Crystal, Symmetry, lab value, Method, Result
AlBe2KF8, "C2/m, monoclinic", -, r2SCAN, compression modulus 30 GPa
vacancy-ordered double perovskite PdCs2Br6, -, -, optB86b-vdW, volume 32.8 A^3/atom
Al2Cu2SeS3, "C2, monoclinic", -, r2SCAN+rVV10, volume 18.9 A^3/atom
ZnGa2Se4, P-42m, -, r2SCAN+rVV10, E_f -0.75 eV atom⁻¹
Re2SiN3, P-3m1, -, r2SCAN, E_f -0.31 eV atom⁻¹
matlockite-type CaHCl, -, volume = 16.96 Å³/atom (diffraction), HSE06, volume 16.9 A^3/atom
MnCl3, "C2/m, monoclinic", -, r2SCAN+U+rVV10, calculated E_g 1.04 eV
CrGdN6H12, "R-3, rhombohedral", -, "the learned potential PET-OMATPES, at its own relaxed structure and not DFT's", "equilibrium volume predicted by a machine-learned interatomic potential 7.93 A^3/atom; MLFF-predicted E_form after MLFF relaxation -0.516 eV atom⁻¹; formation energy with respect to competing phases, with relaxations and energies from the same ML interatomic potential 14 meV per atom"